Calculated properties

Within r2SCAN+D3(BJ)-ATM, InAl2P2Sb (P3m1) is found to have a lowest optical phonon at the zone centre (negative if imaginary) of 48.75 cm⁻¹. Within DFT (r2SCAN), Sr2Ca2Ni3F14 (P-62m) is found to have a magnetic moment of 0.10 μB per atom. cesium thallium bismuth chloride (Cs$_2$TlBiCl$_6$) (Fm$\bar{3}$m) was studied in AM05, where its electron effective mass equals 0.30 electron masses. TiMoSe$_2$Te$_2$ (P3m1) was studied in MACE-MPA-0 (machine-learned potential) (remark: doubtful: it includes the strain energy of another functional's geometry), where its formation energy equals -0.63 eV per atom. Within DFT (PBE), TiSiO$_4$ (Cmmm) (remark: without LO-TO splitting) is found to have a highest zone-center phonon of 825 cm⁻¹. strontium titanium tin oxide (Sr$_2$TiSnO$_6$) (I4/m) was studied in DFT (PBE), where its volume equals 13.0 Å³ per atom. Al$_2$SbAs (F$\bar{4}$3m) was studied in DFT-LDA, where its hole mass (harmonic mean over directions) equals 0.182 m_e. Within DFT (PBE), scandium indium nitride (Sc$_5$In$_3$N$_8$) (Pmm2) (+0.8% uniaxial strain along [010]) is found to have a longest distance from N to its first shell of neighbours of 2.376 Å and a mean transverse strain of -0.225 %. Within GFN1-xTB (tight binding), HfSi$_5$C$_6$ (P3m1) is found to have a volume of 12.1 Å³ per atom. Sn3Ge2SiN8 (Pm) (+2% biaxial strain in the (001) plane) was studied in PBE0@PBE, where its calculated band gap equals 2.90 eV. Within DFT-LDA, vanadium niobium oxide (VNbO$_4$) (I$\bar{4}$m2) is found to have a magnetic moment of 0.30 μB per atom. Within DFT (PBE), magnesium zinc oxide (MgZn$_5$O$_6$) (Cm) (-1.2% biaxial strain in the (001) plane) is found to have a longest distance from Zn to its first shell of neighbours of 2.008 Å and a strain normal to the (001) plane of 1.131 %. high quartz (SiO$_2$) (+4.5% uniaxial strain along [1-100]) was studied in DFT (r2SCAN), where its lattice constant a equals 5.228 Å, its lattice constant c equals 5.408 Å, its density equals 2.398 g/cm³, its mean distance to the nearest neighbour equals 1.614 Å, its shortest distance from O to its first shell of neighbours equals 1.608 Å and its longest distance from O to its first shell of neighbours equals 1.619 Å. In experiments on unstrained SiO2 (β-quartz, P6222), a = 4.997, c = 5.458 Å (high-temperature phase, listed with 575 C) and the density is 2.53 g/cm³. rock-salt TlCl (Fm$\bar{3}$m) was studied in DFT (PBEsol), where its density equals 6.281 g/cm³, its mean distance to the nearest neighbour equals 3.165 Å, its lattice constant a equals 6.330 Å and its shortest distance from Tl to another atom equals 3.165 Å. In experiments on it, the density is 6.37 g/cm³ (NaCl structure). In experiments on TlCl (Fm-3m), a = 6.3 Å (film). Within DFT (PBE), InAlPSb (P3m1) is found to have a bulk modulus of 52 GPa. Within DFT (r2SCAN), AlBi₂FeO₆ (R3, #146) (remark: doubtful: it includes the strain energy of another functional's geometry) is found to have a formation energy of -1.91 eV per atom.